{"compound": "triclinic PtSc₂S₄", "space_group": "No. 2", "method": "r²SCAN", "formation enthalpy [eV/atom]": -1.56}
{"compound": "cubic CoNiBeB", "space_group": "No. 216", "method": "r²SCAN", "formation enthalpy [eV/atom]": -0.24}
{"compound": "LaVC2", "space_group": "Pnma", "method": "r²SCAN", "formation enthalpy [eV/atom]": -0.31}
{"compound": "cubic AgBiO₃ (silver bismuthate)", "space_group": "No. 201", "method": "r²SCAN", "formation enthalpy [eV/atom]": -0.59}
{"compound": "triclinic Mo₂Pd", "space_group": "No. 2", "system": "no spin", "method": "r²SCAN", "formation enthalpy [eV/atom]": 0.01}
{"compound": "orthorhombic La₁₆Rh₁₅In₈B", "space_group": "No. 44", "method": "GGA-PBEsol", "formation enthalpy [eV/atom]": -0.64}
{"compound": "Rh4Hf3Te4", "space_group": "P-43m", "method": "r²SCAN", "formation enthalpy [eV/atom]": -0.88}
{"compound": "tetragonal KScTe₂", "space_group": "No. 141", "method": "r²SCAN", "formation enthalpy [eV/atom]": -1.29}
{"compound": "tetragonal LiBe₂InTe₄", "space_group": "No. 82", "method": "HSE", "formation enthalpy [eV/atom]": -0.61}
{"compound": "hexagonal CeZr₃C₂N₂", "space_group": "No. 186", "method": "r²SCAN", "formation enthalpy [eV/atom]": -1.39}
{"compound": "tetragonal Mo₂ReSi₆", "space_group": "No. 139", "method": "r²SCAN", "formation enthalpy [eV/atom]": -0.39}
{"compound": "NaCu3O4", "space_group": "Pm-3n", "method": "r2SCAN+U+rVV10", "formation enthalpy [eV/atom]": -0.93}
{"compound": "orthorhombic V₂Mo₃O₁₂", "space_group": "No. 18", "method": "r2SCAN+U", "formation enthalpy [eV/atom]": -2.11}
{"compound": "Ba2CdAs2", "space_group": "Cmc21", "method": "r²SCAN", "formation enthalpy [eV/atom]": -1.16}
{"compound": "monoclinic Pb₃Mg₂Nb₄O₁₈", "space_group": "No. 4", "method": "r²SCAN", "formation enthalpy [eV/atom]": -2.28}
{"compound": "tetragonal ZnAl₂SnAs₄", "space_group": "No. 82", "method": "r2SCAN+rVV10", "formation enthalpy [eV/atom]": -0.42}
{"compound": "L12 yttrium trialuminide", "method": "DFT-LDA", "formation enthalpy [eV/atom]": -0.47, "measured": "YAl3 (P63/mmc): formation enthalpy = -186 kJ/mol (give or take 0.019, at 298 K, by high-temperature Calvet calorimetry)"}
{"compound": "hexagonal Ca₆IrCu₅As₆", "space_group": "No. 189", "method": "HSE", "formation enthalpy [eV/atom]": -0.87}
{"compound": "monoclinic CuScTiO₄", "space_group": "No. 12", "method": "r2SCAN+U", "formation enthalpy [eV/atom]": -2.90}
{"compound": "monoclinic CaTe₃", "space_group": "No. 12", "method": "r2SCAN+rVV10", "formation enthalpy [eV/atom]": -0.80}
{"compound": "orthorhombic MnFeIr₂", "space_group": "No. 63", "method": "r²SCAN", "formation enthalpy [eV/atom]": -0.27}
{"compound": "tetragonal Sc₈Ti₃₁RuN₄₀", "space_group": "No. 83", "method": "r²SCAN", "formation enthalpy [eV/atom]": -1.92}
{"compound": "cubic ZrTe₃O₈", "space_group": "No. 206", "method": "r²SCAN", "formation enthalpy [eV/atom]": -1.75}
{"compound": "Ba6RuSn2", "space_group": "Fm-3m", "method": "r2SCAN+rVV10", "formation enthalpy [eV/atom]": -0.34}
{"compound": "monoclinic HgMoO₄ (mercury(II) molybdate)", "space_group": "No. 15", "method": "r²SCAN", "formation enthalpy [eV/atom]": -1.58}
{"compound": "trigonal SbS₂", "space_group": "No. 164", "method": "r2SCAN+rVV10", "formation enthalpy [eV/atom]": -0.15}
{"compound": "rhombohedral BaBi₂S₄", "space_group": "No. 166", "method": "r2SCAN+rVV10", "formation enthalpy [eV/atom]": -0.95}
{"compound": "tetragonal Ba₂Sc₅In₃O₂", "space_group": "No. 139", "method": "r²SCAN", "formation enthalpy [eV/atom]": -1.41}
{"compound": "Cu3O4", "space_group": "P4/mnc", "method": "r2SCAN+U", "formation enthalpy [eV/atom]": -0.58}
{"compound": "In5N4", "space_group": "R3m", "method": "r2SCAN+rVV10", "formation enthalpy [eV/atom]": -0.10}
{"compound": "rhombohedral Hf₃Hg₂C₂", "space_group": "No. 166", "method": "SCAN", "formation enthalpy [eV/atom]": -0.73}
{"compound": "rhombohedral Sc₃Zr₂CN₄", "space_group": "No. 166", "method": "r²SCAN", "formation enthalpy [eV/atom]": -1.93}